DFT results

SevenNet-l3i5 (machine-learned potential) predicts that Mo<sub>6</sub>C<sub>5</sub> (No. 12) has a cell volume per atom of 11.3 Å³ per atom.
GGA-PBE predicts that Zn<sub>2</sub>SnSiN<sub>4</sub> (No. 7) has a cell volume per atom of 12.2 Å³ per atom.
GGA-PBE predicts that GaInSb2 (P3m1) has a cell volume per atom of 33.3 Å³ per atom.
PBEsol+D3(BJ) gives Cd<sub>2</sub>HgZnTe<sub>4</sub> (No. 5) a cell volume per atom of 31.1 Å³ per atom.
PET-OMat-S (machine-learned potential) gives In<sub>5</sub>AlN<sub>6</sub> (No. 115) a cell volume per atom of 15.0 Å³ per atom.
MACE-MPA-0 (machine-learned potential) predicts that Rb2TeBrCl5 (I4mm) has a cell volume per atom of 34.2 Å³ per atom.
MACE-MPA-0 (machine-learned potential) gives MgAu<sub>2</sub>PbSn<sub>2</sub> (No. 160) a cell volume per atom of 25.6 Å³ per atom.
LDA gives rhombohedral germanium selenide a cell volume per atom of 21.3 Å³ per atom. Measurements on GeSe (Pnma) find a volume of 22.91 Å³/atom (diffraction).
r²SCAN gives NaCl-type sodium bromide a cell volume per atom of 26.4 Å³ per atom. In the lab, it shows a volume of 26.64 Å³/atom (diffraction).
r²SCAN gives LaTiO3 (I4/mcm) a cell volume per atom of 12.2 Å³ per atom. As measured, LaTiO3 (Pm-3m) has a volume of 12.05 Å³/atom (diffraction).
PET-OMAD-S (machine-learned potential) gives B19 WIr (No. 51) a cell volume per atom of 14.7 Å³ per atom. In the lab, it shows a volume of 14.78 Å³/atom (diffraction).
r²SCAN gives trirutile-type lithium hexafluorotitanate a cell volume per atom of 10.5 Å³ per atom. When it is measured, the volume is 10.64 Å³/atom (diffraction).